Simulation summary

According to M08-HX, BaSrHfS₄ (space group Cmmm) (biaxial ε_∥ = +1%, (001) plane) has a calculated smallest direct gap of 3.996 eV.

According to vdW-DF, C₈H₂₁NO₄S (space group P1̄) has a calculated smallest direct gap of 6.047 eV.

According to r²SCAN0, C₉H₆FeO₈ (space group P1̄) (at 1.5 gigapascals) has a calculated smallest direct gap of 4.728 eV.

As measured, Ga0.4Al0.6N (alloy, wurtzite, P63mc) has a band gap of 4.72 eV (film, 295 K, optical transmission). According to DD-RSH-CAM, ordered Ga₀.₄Al₀.₆N (space group Imm2) has a calculated smallest direct gap of 5.184 eV.